DFT results

DFT (PBE) predicts that NbMo₂ (P-3m1) (remark: without LO-TO splitting) has a highest phonon wavenumber at q = 0 (without LO–TO splitting) of 232 cm⁻¹.
MACE-MPA-0 (machine-learned potential) predicts that TaNbN2 (P-3m1) (remark: without LO-TO splitting) has a highest phonon wavenumber at q = 0 (without LO–TO splitting) of 496 cm⁻¹.
DFT (PBEsol) predicts that WGeSi (I4mm) (remark: without LO-TO splitting) has a highest phonon wavenumber at q = 0 (without LO–TO splitting) of 369 cm⁻¹.
PBE+D3(BJ) predicts that InGaSSe (R3m) (remark: without LO-TO splitting) has a highest phonon wavenumber at q = 0 (without LO–TO splitting) of 307 cm⁻¹.
DFT (PBEsol) gives Ni3Al4 (C2/m) (remark: without LO-TO splitting) a highest phonon wavenumber at q = 0 (without LO–TO splitting) of 427 cm⁻¹.
MACE-MPA-0+D3(BJ) (machine-learned potential) gives GaAl₄As₅ (I-4) (remark: without LO-TO splitting) a highest phonon wavenumber at q = 0 (without LO–TO splitting) of 343 cm⁻¹.
DFT (PBE) predicts that TaNbRu2 (P4/mmm) (remark: without LO-TO splitting) has a highest phonon wavenumber at q = 0 (without LO–TO splitting) of 198 cm⁻¹.
PET-MAD-S 1.6+D3(BJ) (machine-learned potential) predicts that GaAl₄P₄As (R3m) (remark: without LO-TO splitting) has a highest phonon wavenumber at q = 0 (without LO–TO splitting) of 484 cm⁻¹.
PET-OMAD-S+D3(BJ) (machine-learned potential) gives In2Ga3P5 (R3m) (remark: without LO-TO splitting) a highest phonon wavenumber at q = 0 (without LO–TO splitting) of 378 cm⁻¹.
SevenNet-l3i5 (machine-learned potential) predicts that Pd₂GeSi (Pmn2₁) (remark: without LO-TO splitting) has a highest phonon wavenumber at q = 0 (without LO–TO splitting) of 325 cm⁻¹.
SevenNet-l3i5 (machine-learned potential) predicts that PtNiGeSi (Pmn2₁) (remark: without LO-TO splitting) has a highest phonon wavenumber at q = 0 (without LO–TO splitting) of 321 cm⁻¹.
DFT-LDA gives BaSrF4 (R-3m) (remark: without LO-TO splitting) a highest phonon wavenumber at q = 0 (without LO–TO splitting) of 321 cm⁻¹.
In the lab, YNbO4 (M fergusonite (monoclinic), C2/c) shows a highest zone-centre phonon of 832 cm⁻¹ (Raman-active modes only, Raman spectroscopy). DFT (PBEsol) gives YNbO₄ (P2/c) (remark: without LO-TO splitting) a highest phonon wavenumber at q = 0 (without LO–TO splitting) of 795 cm⁻¹.
PET-OMat-S (machine-learned potential) predicts that HfWO₄ (Cmmm) (remark: doubtful: it relaxed to a cell whose proportions differ from the given one's by over 8%; without LO-TO splitting) has a highest phonon wavenumber at q = 0 (without LO–TO splitting) of 738 cm⁻¹.
MACE-MPA-0 (machine-learned potential) gives FeCo₂Pt (Pmmm) (remark: without LO-TO splitting) a highest phonon wavenumber at q = 0 (without LO–TO splitting) of 205 cm⁻¹.
DFT (PBE) gives PtSi₄ (P4/nbm) (remark: without LO-TO splitting) a highest phonon wavenumber at q = 0 (without LO–TO splitting) of 347 cm⁻¹.
DFT (PBEsol) predicts that HfPtSi₂ (Pmn2₁) (remark: without LO-TO splitting) has a highest phonon wavenumber at q = 0 (without LO–TO splitting) of 353 cm⁻¹.
DFT (PBEsol) predicts that RuNiGeSi (P2₁) (remark: without LO-TO splitting) has a highest phonon wavenumber at q = 0 (without LO–TO splitting) of 380 cm⁻¹.
DFT-LDA gives GaAlNP (P3m1) (remark: without LO-TO splitting) a highest phonon wavenumber at q = 0 (without LO–TO splitting) of 712 cm⁻¹.
EAM (force field) gives MoFeAl (I4mm) (remark: without LO-TO splitting) a highest phonon wavenumber at q = 0 (without LO–TO splitting) of 275 cm⁻¹.
DFT (PBE) gives CaSc₂CO₂ (I4/mmm) (remark: without LO-TO splitting) a highest phonon wavenumber at q = 0 (without LO–TO splitting) of 668 cm⁻¹.
DFT (PBE) predicts that InGaSb2 (P3m1) (remark: without LO-TO splitting) has a highest phonon wavenumber at q = 0 (without LO–TO splitting) of 195 cm⁻¹.
SevenNet-l3i5 (machine-learned potential) gives La3LuO6 (Cm) (remark: without LO-TO splitting) a highest phonon wavenumber at q = 0 (without LO–TO splitting) of 537 cm⁻¹.
MACE-MPA-0+D3(BJ) (machine-learned potential) predicts that Sn₃ZnO₄ (Pmm2) (remark: without LO-TO splitting) has a highest phonon wavenumber at q = 0 (without LO–TO splitting) of 529 cm⁻¹.
DFT (PBE) predicts that Zr3MoN4 (P-6m2) (remark: without LO-TO splitting) has a highest phonon wavenumber at q = 0 (without LO–TO splitting) of 592 cm⁻¹.
PET-OMat-S (machine-learned potential) predicts that TiPdSi2 (P21/m) (remark: without LO-TO splitting) has a highest phonon wavenumber at q = 0 (without LO–TO splitting) of 457 cm⁻¹.
PET-OMat-S (machine-learned potential) predicts that CoCuAl₂ (P4/mmm) (remark: without LO-TO splitting) has a highest phonon wavenumber at q = 0 (without LO–TO splitting) of 354 cm⁻¹.
MACE-MPA-0 (machine-learned potential) predicts that ScAlO₃ (R3c) (remark: without LO-TO splitting) has a highest phonon wavenumber at q = 0 (without LO–TO splitting) of 694 cm⁻¹.
PET-OMat-S (machine-learned potential) gives Pt2GeSi (Pmc21) (remark: without LO-TO splitting) a highest phonon wavenumber at q = 0 (without LO–TO splitting) of 370 cm⁻¹.
DFT (PBE) predicts that Sn2GeSi (P3m1) (remark: without LO-TO splitting) has a highest phonon wavenumber at q = 0 (without LO–TO splitting) of 314 cm⁻¹.
MACE-MPA-0 (machine-learned potential) predicts that YScN₂ (C2/m) (remark: without LO-TO splitting) has a highest phonon wavenumber at q = 0 (without LO–TO splitting) of 611 cm⁻¹.
Experiment gives InSe (P63/mmc) a highest zone-centre phonon of 227 cm⁻¹ (micro-Raman at room temperature). PET-OMat-S+D3(BJ) (machine-learned potential) predicts that beta-InSe (remark: without LO-TO splitting) has a highest phonon wavenumber at q = 0 (without LO–TO splitting) of 221 cm⁻¹.